Computed values

At the revPBE0 level, chalcopyrite AgGaSe2 (I-42d, #122) (external pressure of 1 GPa) shows a calculated minimum direct band gap of 2.169 eV. Experimentally, AgGaSe2 (I-42d) at ambient pressure has a band gap of 1.83 eV.
At the HSE06 level, Na2PdS2 (Cmc2_1, #36) shows a calculated minimum direct band gap of 2.657 eV.
According to HSE06, Y3Ga3In2N8 (P2/m, #10) has a calculated minimum direct band gap of 2.398 eV.
At the HSE03 level, Na2Se5 (C2/m, #12) (sheared by +2.25% between the [001] and [010] axes) shows a calculated minimum direct band gap of 1.410 eV and a median photon energy hν for optical transitions of 3.197 eV.